Q: What does DFT (r2SCAN) give for ordered TiPtGe0.5Si0.5 (R3m)?
A: The hole eff. mass (directional harmonic avg.) is 0.671 m_0.

Q: What does HSE12s+SOC give for Hf2S (P63/mmc) (remark: doubtful)?
A: The electronic DOS in a window of about ±0.2 eV centered on the Fermi energy is 0.363 states/eV per atom.

Task: estimate the LAK result for 2H-YCuO2 (P63/mmc) (+0.8% biaxial strain in the (10-10) plane).
Answer: computed minimum direct band gap 3.094 eV

Q: What does DFT-LDA give for PdPtTe2 (C2/m)?
A: The computed bandgap is 0.00 eV.

Task: estimate the rev-vdW-DF2 result for SiS2 (Pna2_1).
Answer: total energy with respect to the I-42d structure 24.99 meV per atom

Q: What does DFT (PBEsol) give for HgAg2SiTe4 (I-42m)?
A: The V/N is 30.6 Å^3/atom.

Task: estimate the DFT (r2SCAN) result for alpha-WP2 (uniaxial strain ∥ [100]: -3%).
Answer: electronic DOS in a window of about ±0.2 eV centered on the Fermi energy 0.259 states/eV per atom, ΔE vs. the undeformed cell 17.36 meV per atom and stress along the uniaxial loading direction (positive for tension) -12.88 GPa

Q: What does DFT (PBEsol) give for Ruddlesden-Popper Sr3Fe2O6 (I4/mmm) (remark: not the ground state)?
A: The softest optical mode frequency at q = 0 (negative if unstable) is 88.06 1/cm.

Task: estimate the evGW0@PBEsol result for SrScF5 (P-1) (constrained to the SrAuF5 lattice).
Answer: computed bandgap 9.20 eV

Q: What does DFT (PBEsol) give for Gd3ScO (Pm-3m) (+1.2% isotropic strain within the (001) plane) (remark: not the ground state)?
A: The theoretical density is 7.764 g/cm³, the mean nearest-neighbour distance is 2.615 Å, the shortest center-to-vertex distance in the Gd coordination polyhedron is 2.387 Å, the d_max from Gd to its first coordination shell is 2.442 Å and the strain perpendicular to the (001) plane is -1.076 %.

Task: estimate the vdW-DF-cx result for ZrMo (P4/nmm).
Answer: electronic DOS in a window of about ±0.2 eV centered on the Fermi energy 0.996 states/eV per atom

Q: What does DFT (PBEsol) give for CuAu-ordered Ga0.5Al0.5N?
A: The softest optical mode frequency at q = 0 (negative if unstable) is 251.5 1/cm, the mean κ_lat (T = 300 K) is 135.6 W/m·K, the κ_ph(300 K) perpendicular to the c axis is 148.2 W/m·K and the direction-averaged lattice contribution to the thermal conductivity at 300 K with every element isotopically pure is 144.5 W/m·K.

Q: What does AM05 give for Sr2Au4ZnAgAl4 (C2/m) (P = 2 GPa)?
A: The electronic DOS in a window of about ±0.4 eV centered on the Fermi energy is 0.336 states/eV per atom.

Task: estimate the hybrid DFT (HSE06) result for Cd6HgS6Se (R3m).
Answer: computed minimum direct band gap 1.307 eV

Task: estimate the PET-OMat-S (machine-learned potential) result for W2IrRh (Pmm2).
Answer: modulus of rigidity (Hill average) 151.4 GPa, VRH Young's modulus 387.7 GPa, Hill-averaged Poisson ratio 0.281, longitudinal wave velocity of the polycrystalline aggregate 5.211 km/s, polycrystalline shear wave velocity 2.878 km/s and θ_D from the mean sound velocity 386.7 K

Q: What does rVV10 give for SrGaH5 (P2_1)?
A: The computed bandgap is 2.89 eV.

Task: estimate the hybrid DFT (HSE06) result for Pb2CrSbO6 (C2/m).
Answer: V/N 12.4 Å^3/atom

Task: estimate the GW (G0W0@HSE06) result for InSbSe3 (Cmc2_1).
Answer: computed bandgap 0.80 eV
Experimentally, InSbSe3 (α, orthorhombic) has a band gap of 1.1 eV.

Task: estimate the hybrid DFT (HSE06) result for Mg3Pt2Au (P4/mmm).
Answer: V/N 16.2 Å^3/atom

Task: estimate the HISS result for BeZn4S5 (I-4m2) (-1.2% biaxial strain in the (001) plane).
Answer: computed bandgap 4.34 eV

Task: estimate the r²SCAN+D3(BJ) result for vacancy-ordered double perovskite Rb2SnCl6 (Fm-3m) (+2% [001] uniaxial strain, lateral dimensions fixed) (remark: without LO-TO splitting).
Answer: maximum zone-center phonon frequency (no LO-TO splitting) 311 1/cm
In the lab, unstrained Rb2SnCl6 (Fm-3m) shows a highest zone-centre phonon of 318.2 cm⁻¹ (single crystal, 295 K, Raman).

Q: What does HISS+SOC give for ScSnO2 (R-3m)?
A: The computed bandgap is 0.00 eV.

Task: estimate the hybrid DFT (HSE06) result for Mo2Al3 (C2/m).
Answer: K_0 171 GPa

Q: What does MACE-MPA-0 (machine-learned potential) give for NbRuIrCo (Pmmm) (+1.6% biaxial strain in the (001) plane)?
A: The softest optical mode frequency at q = 0 (negative if unstable) is 99.54 1/cm.

Q: What does HSE06+D3 give for TiSHI (R3m)?
A: The theoretical density is 5.052 g/cm³, the mean nearest-neighbour distance is 2.290 Å, the unit-cell parameter a is 3.426 Å, the c lattice constant is 20.16 Å and the avg. NN distance at the S site (6 neighbors) is 2.496 Å.

Q: What does PET-OMAD-S (machine-learned potential) give for TaRhNi2 (P4/mmm)?
A: The K_0 is 230 GPa.

Task: estimate the DFT-LDA result for ScRhGe (P-62m) (remark: doubtful: it includes the strain energy of another functional's geometry).
Answer: E_form -1.04 eV/atom

Q: What does hybrid DFT (HSE06) give for CuHg2AlSe4 (I-42m)?
A: The V/N is 25.5 Å^3/atom.

Q: What does r²SCAN+rVV10 give for ordered Sr0.5Ca2.5GeO (I4/mmm) (remark: doubtful: the cell and its end members may not have kept one structure)?
A: The mixing energy relative to Ca3GeO and Sr3GeO in the Pm-3m structure is 15.67 meV per atom.

Q: What does hybrid DFT (HSE06) give for CuAgP (F-43m)?
A: The electronic DOS in a window of about ±0.4 eV centered on the Fermi energy is 0.362 states/eV per atom, the highest Gamma-point phonon wavenumber of the calculated cell is 273.1 1/cm and the mixing energy relative to Cu2P and Ag2P in the Fm-3m structure is 77.10 meV per atom.

Task: estimate the TM result for ScLaAl2Si2 (P-3m1).
Answer: V/N 19.7 Å^3/atom

Q: What does DFT (PBEsol) give for ordered Cd0.25Hg0.5Zn0.25Te (R3m)?
A: The K_0 is 43 GPa.